Calculated properties

According to PBE+D4, cubic diamond (C) (biaxially strained by -1.5% in the (111) plane) has a volume of 5.5 A^3/atom. Experiment gives unstrained C (Fd-3m) a volume of 5.67 Å³/atom (diffraction).